r2SCAN meta-GGA predicts that Li₁₁ZrSb₅ (space group Cm) has a hydrostatic piezoelectric charge coefficient of 3.8 pC/N, a largest shear piezoelectric strain constant of 13.0 pC/N and a max. thickness-shear k² of 1.6 %.
r2SCAN meta-GGA predicts that rock-salt MgS (space group Fm3̄m) has a magnetization M of 0.00 μB per atom.
r2SCAN+U gives NaCuO2 (space group C2/m) a bulk modulus of 73 GPa.
Boltzmann transport at a constant relaxation time (r2SCAN's bands fitted to HSE06's, with spin-orbit coupling) predicts that SrCuScTe3 (space group Cmcm) (temperature: 600, bands: hse06, doping: 19) has an n-type Seebeck coefficient S (10¹⁹ cm⁻³, 600 K, CRTA) of -330 μV/K, an electron conductivity effective mass at 600 K and a carrier concentration of 10¹⁹ cm⁻³ of 0.57 m_e, a Fermi surface complexity factor at an electron concentration of 10¹⁹ cm⁻³ and 600 K of 1.2, an n-type PF_max (600 K, τ = 10 fs) of 11.1 μW/(cm K²), a maximum n-type power factor along the best axis at 600 K (τ = 10 fs) of 27.1 μW/(cm K²) and an n-type power factor anisotropy at 600 K (best-axis peak over worst-axis value at the same doping) of 9.5.
r2SCAN meta-GGA gives Zr2SnO6 (space group P-31m) a magnetization M of 0.00 μB per atom.
r2SCAN meta-GGA predicts that the (131) surface of Mg2GeO4 (space group Cmc21) has an E_surf of 1.19 J m⁻².
r2SCAN+rVV10 gives In3AlN4 (space group Cm) a formation energy of -0.47 eV/atom.
r2SCAN meta-GGA gives Ga₃BN₄ (space group P1) (NM calculation) a theoretical density of 5.50 g cm⁻³ and an atomisation energy per atom of 4.86 eV/atom.
r2SCAN meta-GGA gives the HfNb₂Mo(011) surface (space group Immm) an E_surf of 2.41 J m⁻².
r2SCAN+rVV10 gives the LaMoO₄(021) surface (space group P2₁/c) (remark: may be polar) an E_surf of 1.01 J m⁻².
derived from AMSET without the carriers' screening of phonons (r2SCAN's bands fitted to HSE06's, with spin-orbit coupling), and from the phonons' Boltzmann equation (r2SCAN) gives Y₄Ga₄O₁₁ (space group P1) a ZT_max (n-type, T = 900 K, κ_ph scaled from 300 K) of 0.1616.
r2SCAN meta-GGA gives the Sc₄GeS₃(100) surface (space group I4/mmm) a work function φ of 3.22 eV.
r2SCAN meta-GGA predicts that Ti₂MnB₂ (space group P4/mbm) has a reflectivity at 58.4 nm (TDDFT) of 26.2 %, a reflectivity at 30.4 nm (TDDFT) of 1.22 %, a TDDFT absorption depth at 58.4 nm of 8.6 nm and a TDDFT absorption depth at 30.4 nm of 11.5 nm.
r2SCAN meta-GGA predicts that Tb₃GaTe₂ (space group Immm) has a shear modulus of 35 GPa and a Young's modulus of 89 GPa.
G0W0@r2SCAN, with spin-orbit coupling where it matters, at 300 K predicts that InGaSeS2 (space group Cmc21) (start: r²SCAN, carriers: holes) has a p-type DOS effective mass m_d* at the G₀W₀ level of 2.74 m_e.
DD-r2SCANH with spin-orbit coupling predicts that Cu₂ZnSiSeS₃ (space group Cm) has a DD-r2SCANH minimum direct gap minus fundamental gap of 0.00 eV.
r2SCAN meta-GGA predicts that Ti₄Rh₇Ge₆ (space group Im3̄m) has a theoretical density of 8.84 g cm⁻³, an energy relative to competing phases of 39 meV per atom, an atomisation energy per atom of 5.44 eV/atom and a D(E_F) of 0.33 per eV per atom.
r2SCAN meta-GGA gives the (2-1-12) surface of Mn2ScO6 (space group P-31m) an E_surf of 1.11 J m⁻².
r2SCAN+rVV10 gives the Nb₂VB₆(101̄3) surface (space group P6/mmm) a work function φ of 4.52 eV.
r2SCAN meta-GGA predicts that CaAg₂S₂ (space group P3̄m1) has a mean atomic volume of 20.7 Å³ per atom.
r2SCAN meta-GGA predicts that Ba₂YCu₄O₈ (Y124) has a magnetization M of 0.00 μB per atom.
DFT (PBEsol) predicts that CaMg₄Zn (space group Pmma) has a mean atomic volume of 23.6 Å³ per atom.
r2SCAN meta-GGA gives Ca₃Mg₂Zn₉ (space group Immm) a mean atomic volume of 19.2 Å³ per atom.
r2SCAN+rVV10 predicts that Pr₄GeSbTe₂ (space group P2/m) has a shear modulus of 37 GPa and a Young's modulus of 92 GPa.
r2SCAN meta-GGA gives Ho₆SbO₁₂ (space group R3̄) (remark: 4f moments left out) a magnetization M of 0.05 μB per atom.
r2SCAN+U predicts that CrGeO4 (space group I41md) has a r²SCAN+U fraction of the positive part of CTE(300 K) compensated by modes with γ_i < 0 of 0.00 % and a mean linear CTE at 300 K (r2SCAN+U, full QHA) of 5.9 ppm/°C.
linear response in r2SCAN predicts that BaNb₅O₈ (space group P4/m) has a r2SCAN e-ph coupling parameter λ (incl. SOC correction, if any) of 0.38.
DD-r2SCANH with spin-orbit coupling gives MgSe2O5 (space group Pbcn) a DD-r2SCANH minimum direct gap minus fundamental gap of 0.00 eV.
Boltzmann equation in r2SCAN predicts that AgSbTe (space group Pnma) (temperature: 300) (remark: without scattering by electrons) has an average lattice thermal conductivity at 300 K (r2SCAN) of 1.4 W m⁻¹ K⁻¹, a lowest directional κ_L at 300 K (r2SCAN, phonon BTE) of 1.20 W m⁻¹ K⁻¹ and a ratio of maximum to minimum directional lattice thermal conductivity at 300 K from the Boltzmann transport equation with the r2SCAN functional of 1.48.
r2SCAN meta-GGA gives LaGe (space group Pnma) a theoretical density of 6.51 g cm⁻³, an energy relative to competing phases of 14 meV per atom, an atomisation energy per atom of 4.83 eV/atom and a D(E_F) of 0.74 per eV per atom.
In experiments on GeAs (C2/m), the band gap is 0.8 eV (monoclinic layered, single crystal, 77 K, scanning tunnelling spectroscopy). HSE06 hybrid DFT predicts that monoclinic GeAs (space group C2/m) has a computed bandgap of 0.95 eV.
r2SCAN+rVV10 predicts that CuPO4 (space group C2/c) has a maximum acousto-optical figure of merit n⁶p²/(ρv³) for longitudinal sound waves of 25.62 10⁻¹⁵ s³/kg, a maximum Brillouin figure of merit n⁷p²/(ρv) of 962 10⁻⁹ m² s/kg, an orientation-averaged dn/dp of 7.40 10⁻³ per GPa and a highest photoelastic stress coefficient of 90.25 per TPa.